When FeCo2Ga3 (P4/mmm) is calculated with PBEsol, the a-axis lattice constant is 2.844 Å, the lattice constant c is 8.517 Å, the D_calc is 9.231 g cm⁻³, the nearest-neighbor distance averaged over all atoms is 2.454 Å, the minimum first-shell distance around Fe is 2.454 Å and the largest Fe–ligand distance in the first coordination shell is 2.454 Å.
When W5Te8 (C2/m) is calculated with r²SCAN, the a-axis lattice constant is 12.53 Å, the lattice parameter b is 7.775 Å, the lattice constant c is 8.913 Å, the D_calc is 10.27 g cm⁻³, the nearest-neighbor distance averaged over all atoms is 2.683 Å and the β (conventional cell) is 133.8 degrees.
We ran r²SCAN on ZrIrSn (P-62m) and found that its a-axis lattice constant is 7.313 Å, its lattice constant c is 3.746 Å, its D_calc is 11.55 g cm⁻³ and its nearest-neighbor distance averaged over all atoms is 2.768 Å. As measured, it has a = 7.32, c = 3.661 Å (diffraction).
When VSnS4 (I-4) is calculated with r²SCAN, the a-axis lattice constant is 5.568 Å, the lattice constant c is 10.21 Å, the D_calc is 3.126 g cm⁻³ and the nearest-neighbor distance averaged over all atoms is 2.221 Å.